Simulation summary

* C3Ta2Ti [I4/mmm, No. 139]: DFT (PBEsol) DOS near EF (about ±0.2 eV) 0.308 states/eV per atom, orientationally averaged unscreened plasma frequency 6.732 eV, basal-plane Drude plasma energy ħω_p 6.766 eV, c-axis Drude plasma frequency 6.662 eV, direction-averaged resistivity scaling figure of merit (ρ0λ) 8.621 10⁻¹⁶ Ω m², resistivity–mean free path product in the basal plane 8.686 10⁻¹⁶ Ω m²
* MoPdSi2 [P4/mmm, No. 123]: r2SCAN+SOC volume 14 Å3/atom
* NiAs-type PdTe: DFT (PBEsol) volume 21 Å3/atom; vs experimental value: volume 21.17 Å³/atom (diffraction)
* S2V3 [R32, No. 155]: DFT (PBEsol) lowest optical phonon frequency at Γ (imaginary shown as negative) 175.8 1/cm
* layered LiCoO2 [R-3m]: DFT (PBE) volume 8 Å3/atom; vs experimental value: volume 8.06 Å³/atom (diffraction)
* B33 ZrNi [Cmcm]: EAM (force field) (remark: doubtful: it relaxed to a cell whose proportions differ from the given one's by over 8%) volume 16 Å3/atom; vs experimental value: volume 16.65 Å³/atom (diffraction)
* INa [Fm-3m, No. 225], 2 GPa: DFT-LDA directionally averaged hole effective mass (harmonic mean) 0.645 m₀
* CNVW [P3m1, No. 156]: DFT (PBE) DOS near EF (about ±0.2 eV) 0.202 states/eV per atom, ⟨vF⟩ 2.749 10⁵ m/s
* hcp Cd, under biaxial strain of +0.75% in the (10-10) plane: r2SCAN meta-GGA volume 22 Å3/atom; vs experimental value: unstrained Cd (P63/mmc): volume 21.59 Å³/atom (diffraction)
* WC-type NNb [P-6m2, No. 187], 4.5 GPa: AM05 (remark: doubtful) c-axis Drude plasma frequency 1.462 eV; vs experimental value: NNb (Fm-3m): plasma energy 7.17 eV (film, 295 K, Drude-Lorentz fit to published optical spectra)
* CdCS3 [R-3c]: SevenNet-l3i5 (machine-learned potential) C44 6.23 GPa, isotropic Poisson ratio (VRH) 0.417, longitudinal wave speed cL in a polycrystal 4.091 km s⁻¹, polycrystalline shear wave velocity 1.540 km s⁻¹, Debye characteristic temperature from elastic data 188.3 K
* ordered Cd0.5Zn0.5Se [P-4m2, No. 115], under uniaxial strain of -3% in the [001] direction: DFT (PBEsol) K0 60 GPa